{"formula": "β-B3Si", "case": "Rh replacing Si (Rh_Si) (site 1 of 2), 1 in every 8 substituted", "xc": "HISS", "calculated max. energy gap near EF [eV]": 1.160, "calculated electronic gap between occupied and empty levels [eV]": 1.160, "net magnetic moment of the simulation cell (spin only) [μB]": 1, "highest spin moment of any atom [μB]": 0.477, "expt.": "undoped B3Si (Imma): band gap 2.0 eV (diffuse reflectance)"}
{"formula": "(0001)-oriented palladium surface", "sg": "R-3m", "case": "20.4 Å thick film", "xc": "DFT (r2SCAN)", "surface formation energy [J m-2]": 1.49, "expt.": "Pd (fcc, Fm-3m): mean surface energy 2.1 J/m²"}